Calculated properties

Formula & Space group & Case & Theory & Remark & Result & measured \\
\hline
Na$_{2}$NbO$_{3}$F & I4mm & - & r²SCAN+D3(BJ)-ATM & - & mean electronic relative permittivity 3.424; long-wavelength refractive index (mean over directions) 1.851; birefringence (extraordinary less ordinary index) -0.327 & - \\
MgHg3S3Se & R3m & on the lattice of CdHg3S3Se & GAM & - & computed band gap 0.00 eV & - \\
LaYP2 & P4/mmm & - & PBEsol & - & lowest optical phonon at the zone centre (negative if imaginary) 100.8 cm⁻¹ & - \\
CaIr2C2 & Fddd & - & HSE06 & - & volume 13.8 Å³/atom & - \\
BaLaF5 & C2/c & - & evGW@r²SCAN & - & computed smallest direct gap 12.18 eV & - \\
Sc$_{2}$YAlN$_{4}$ & P4mm & cell parameters taken from Sc$_{2}$InAlN$_{4}$ & LDA & - & density of states within about 0.2 eV of the Fermi level 0.023 states/eV per atom & - \\
ordered In$_{0.6}$Al$_{0.4}$As$_{0.8}$Sb$_{0.2}$ & Imm2 & - & r²SCAN & - & hole mass (harmonic mean over directions) 0.128 m_e & - \\
ordered Ti$_{3}$In$_{0.5}$Ga$_{0.5}$N & Fm-3m & - & LAK & - & energy of formation -0.90 eV/atom & - \\
Ag2Cu2TiS4 & I-42m & - & r²SCAN & - & volume 19.8 Å³/atom & - \\
Ir$_{6}$Zn$_{3}$Al$_{2}$Ga & Immm & - & r²SCAN & - & mean distance from Al to its 8 nearest neighbours 2.598 Å & - \\
ordered Ge$_{0.5}$Si$_{0.5}$C & P-6m2 & ε_[11-20] = -0.5%, uniaxial & rev-vdW-DF2 & - & energy relative to the unstrained cell 0.518 meV/atom; uniaxial stress, positive in tension -2.107 GPa & - \\
HfPb & Cmcm & - & LDA & - & volume 23.3 Å³/atom & - \\
Pb$_{3}$Sn$_{2}$ZnTe$_{6}$ & C2/m & - & r²SCAN & - & volume 32.3 Å³/atom & - \\
Ta$_{5}$W & P-3m1 & - & HSE06 & - & volume 17.7 Å³/atom & - \\
MgCdZnO$_{3}$ & P3m1 & - & LDA (VWN) & - & computed band gap 0.55 eV & - \\
SrTiGe & P4/nmm & cell parameters taken from SrMnGe & AM05 & - & density of states within about 0.2 eV of the Fermi level 1.242 states/eV per atom; spin polarisation near the Fermi level -12.28 %; largest spin moment on one atom 0.363 μB & - \\
AlSb & P6$_{3}$/mmc & +2% (0001) biaxial strain, out-of-plane dimension fixed & r²SCAN & - & density of states within about 0.2 eV of the Fermi level 0.345 states/eV per atom; mean Fermi velocity 8.283 10⁵ m/s; mean in-plane stress, positive in tension 2.517 GPa & - \\
Y$_{3}$CuO$_{6}$ & P2/m & - & PBEsol & - & energy of formation -2.86 eV/atom & - \\
LT-ZrMo$_{2}$O$_{8}$ & - & -1.6% (001) biaxial strain & MACE-MPA-0 (machine-learned potential) & - & volume 19.9 Å³/atom & unstrained ZrMo2O8 (Pmn21): volume 17.87 Å³/atom (diffraction) \\
MgCu2SiSTe3 & Cm & - & LDA & - & hole mass (harmonic mean over directions) 0.288 m_e & - \\
ordered Cd$_{0.25}$Hg$_{0.25}$Zn$_{0.5}$Se & P3m1 & [11-20]–[1-100] shear strain: +6.75% & DD-PBE0 & - & computed band gap 0.81 eV & - \\
CdCN$_{2}$ & I-42d & -0.75% (100) biaxial strain & r²SCAN & - & volume 16.7 Å³/atom & unstrained CdCN2 (R-3m): volume 13.10 Å³/atom (diffraction) \\
Mg$_{2}$YCo$_{2}$ & I4/mmm & - & HISS & doubtful: it relaxed to a cell whose proportions differ from the given one's by over 8% & volume 20.5 Å³/atom & - \\
BiSc$_{3}$Se$_{6}$ & Pm & - & r²SCAN+D3(BJ) & - & volume 25.3 Å³/atom & - \\